First-principles data

Cs2Li2SiO4 [P-1]; r2SCAN; V/N 16.0 Å^3/atom
Na2UF6 [C2/m]; r2SCAN+U; V/N 24.3 Å^3/atom; vs experiment: Na2UF6 (P3): volume 13.01 Å³/atom (diffraction)
YCu4Cd [F-43m]; r2SCAN; V/N 15.3 Å^3/atom
CsAgO [I4/mmm]; PBE; V/N 28.5 Å^3/atom; vs experiment: volume 26.96 Å³/atom (diffraction)
Ag2PtBr4 [Cmce]; r2SCAN+rVV10; V/N 26.1 Å^3/atom
TmCuAl [Cmcm]; r2SCAN; V/N 17.6 Å^3/atom
ZnPdO3 [R-3]; r2SCAN; V/N 10.6 Å^3/atom
CuMnSI [Cc]; HSE06; V/N 25.7 Å^3/atom
CsLuInF7 [Amm2]; HSE06; V/N 16.6 Å^3/atom
XeKr [Fm-3m]; PBE; V/N 95.7 Å^3/atom
Na2AgCd2O2F3 [P4/nmm]; r2SCAN; V/N 13.2 Å^3/atom
Cs2Na2SiSe4 [Ibam]; r2SCAN+rVV10; V/N 32.0 Å^3/atom
K2NaAlP2 [Ibam]; r2SCANh; V/N 25.1 Å^3/atom
CaBeF4 [P6222]; PBE; V/N 14.8 Å^3/atom
CoF4 [I4/mmm]; r2SCAN+U; V/N 12.2 Å^3/atom
hexagonal Bi2Ge2Te5; r2SCAN+D4; V/N 31.3 Å^3/atom
ordered K0.25Li0.75Br [P63mc]; r2SCAN; V/N 30.1 Å^3/atom
ZnMnF4 [I41md]; r2SCAN+U; V/N 12.3 Å^3/atom
Na2S [Pmm2]; r2SCAN; V/N 23.9 Å^3/atom; vs experiment: Na2S (Fm-3m): volume 23.39 Å³/atom (diffraction)
CoHf2SbTe2 [R3m]; r2SCAN+rVV10; V/N 25.3 Å^3/atom
CaPt2O4 [P42/mmc]; r2SCAN; V/N 13.2 Å^3/atom
CaSi2P2F2 [P3m1]; r2SCAN+rVV10; V/N 17.9 Å^3/atom
TlCuO [P4/nmm]; r2SCAN+rVV10; V/N 18.2 Å^3/atom
KYTe2 [R-3m]; r2SCAN; V/N 35.7 Å^3/atom
Ba2HfMoO6 [P4/mmm]; HSE06; V/N 13.9 Å^3/atom
Hf(AsO4)Cl [P-1]; r2SCAN; V/N 15.2 Å^3/atom
NiVTe2 [Pmna]; r2SCAN+rVV10; V/N 21.9 Å^3/atom
Rb2NiCl6 [Fm-3m]; PBE; V/N 28.4 Å^3/atom
Na7LiCaAs [P4/nmm], non-spin-polarized; PBE; V/N 32.3 Å^3/atom
α-GeSe; rev-vdW-DF2; V/N 23.9 Å^3/atom; vs experiment: volume 22.57 Å³/atom (diffraction)
NiGaO(PO4) [C2/m]; r2SCAN; V/N 11.7 Å^3/atom
BaMg2P2 [P-3m1]; r2SCAN+rVV10; V/N 24.9 Å^3/atom